Simulation summary

Calculations on Rb₄Mn₃ZnF₁₂ in Im-3m, cubic with PBE+U yield a cell volume per atom of 16 Å³ per atom.
Calculations on HfTiCN in R3m, rhombohedral with PET-MAD-S 1.6 (machine-learned potential) yield a cell volume per atom of 11 Å³ per atom.
Calculations on Si₂CGe in P3m1, trigonal (at a pressure of 8 GPa) with PBEsol yield a cell volume per atom of 13 Å³ per atom.
With optB88-vdW, we obtain for Ge₂BiSbTe₅ in R3m, rhombohedral a cell volume per atom of 33 Å³ per atom.
With RPBE, we obtain for Ti₂PtAg in P4/mmm, tetragonal a cell volume per atom of 17 Å³ per atom.
Calculations on wurtzite InN in P63mc with PBEsol yield a cell volume per atom of 15 Å³ per atom. Measurements on InN (P63mc) find a volume of 15.39 Å³/atom (diffraction).
Calculations on WMoS2Se2 in P-6m2 (-1% biaxial strain in the (0001) plane) with PBE+D3(BJ) yield a cell volume per atom of 18 Å³ per atom.
With rigid-ion Morse (force field), we obtain for perovskite zinc metagermanate in Pnma, orthorhombic a cell volume per atom of 9 Å³ per atom.
Calculations on Pd₄GeSi in P-6, hexagonal with PET-OMAD-S (machine-learned potential) yield a cell volume per atom of 14 Å³ per atom.
With PBEsol, we obtain for Li3PO4 in Pnma (-2% biaxial strain in the (001) plane) a cell volume per atom of 10 Å³ per atom. Experimentally, unstrained Li3PO4 (Pnma) has a volume of 9.85 Å³/atom (diffraction).
Calculations on V₃Mn₃Sn₂ in Amm2, orthorhombic with SevenNet-l3i5 (machine-learned potential) yield a cell volume per atom of 15 Å³ per atom.
Calculations on c-boron nitride with SevenNet-l3i5 (machine-learned potential) yield a cell volume per atom of 6 Å³ per atom. Measurements on it find a volume of 5.91 Å³/atom (diffraction).
Calculations on TaN (tantalum nitride) in P6₃/mmc, hexagonal with PBE yield a cell volume per atom of 11 Å³ per atom. Experiment gives it a volume of 9.89 Å³/atom (diffraction).
With PBEsol, we obtain for In₂AlNSb₂ in I-4m2, tetragonal a cell volume per atom of 25 Å³ per atom.
Calculations on c-boron phosphide with PBEsol yield a cell volume per atom of 12 Å³ per atom. When BP (F-43m) is measured, the volume is 11.68 Å³/atom (diffraction).
Calculations on K₂TaNbO₆ in R3m, rhombohedral (-4.5% (11-20) biaxial strain) with r²SCAN yield a cell volume per atom of 12 Å³ per atom.
With LDA, we obtain for WZrS₄ in P-6m2, hexagonal a cell volume per atom of 19 Å³ per atom.
Calculations on Sn₃GeSi₂N₈ in Pm, monoclinic with PBEsol yield a cell volume per atom of 13 Å³ per atom.
With PBE, we obtain for CdMnS₂ in Cm, monoclinic (uniaxial [100] strain of +1.2%) a cell volume per atom of 24 Å³ per atom.
Calculations on CuF in P63mc with PBEsol yield a cell volume per atom of 11 Å³ per atom.
With r²SCAN+rVV10, we obtain for InLiO in P4/mmm, tetragonal a cell volume per atom of 13 Å³ per atom.
With PBEsol, we obtain for W₃TaSi₅ in Cm, monoclinic a cell volume per atom of 14 Å³ per atom.
With PBEsol, we obtain for Li3Mg3Ag2 in Amm2 a cell volume per atom of 18 Å³ per atom.
With PET-OMat-S+D3(BJ) (machine-learned potential), we obtain for MgCdTe₂ in I-42d, tetragonal (uniaxial [001] strain of +2%) a cell volume per atom of 34 Å³ per atom.